DFT results

| crystal | symmetry | case | functional | result | experimental value |
|---|---|---|---|---|---|
| ZrW2Mo | P2/m | +4.5% shear strain between [001] and [010] | PET-OMat-S (machine-learned potential) | energy difference ΔE with respect to the unstrained lattice 7.212 meV atom⁻¹; shear stress 3.045 GPa | - |
| stannite Cu2MnSnS4 | I-42m | -0.75% (001) biaxial strain | DFT (PBEsol) | density of states within about 0.2 eV of the Fermi energy 0.162 states/eV per atom; spin polarisation near the Fermi level 26.74 %; maximum spin magnetic moment on a single atom 3.759 μ_B; energy difference ΔE with respect to the unstrained lattice 0.548 meV atom⁻¹; average of the two in-plane principal stresses (tension taken as positive) -0.603 GPa | Cu2MnSnS4 (I-42m): ordered moment 4.28 μB (for Mn, at 2 K, by neutron diffraction, on a single crystal) |
| CdMnS2 | C2/m | +3% biaxial strain in the (001) plane | DFT-LDA | calculated band gap 0.48 eV | unstrained Mn0.5Cd0.5S (alloy): optical gap 2.24 eV (powder, direct-gap plot, (αhν)^2, diffuse reflectance Tauc plot) |
| rhombohedral SnBiSbTe4 | R3m | - | rev-vdW-DF2 | formation energy per atom -0.20 eV/atom | - |